Na2FeC5N6H4O3 (Pnnm): theory against experiment

Volume: calculated: MS1 13.76 Å³/atom; r²SCAN 13.4 Å³/atom; PET-MAD-S 1.6 (machine-learned potential) 13.22 Å³/atom; GGA-PBEsol 13.53 Å³/atom | lab: 13.72 Å³/atom (293 K, diffraction); 13.42 Å³/atom (11 K, diffraction); 13.47 Å³/atom (100 K, diffraction)
Highest zone-center phonon (calculated without LO-TO splitting): calculated: GGA-PBEsol 3677 cm⁻¹; r²SCAN 3797 cm⁻¹ | lab: 3630 cm⁻¹ (FTIR)
Density: calculated: GGA-PBEsol 1.742 g/cm³ | lab: 1.72 g/cm³ (directly measured density)
Band gap: calculated: HSE 4.03 eV; r²SCAN 2.63 eV; GGA-PBEsol 2.36 eV; DFT-LDA 2.30 eV; DSH 6.13 eV; MS1 2.52 eV | lab: 2.5 eV (optical gap, single crystal, along c, 100 K, polarized absorption)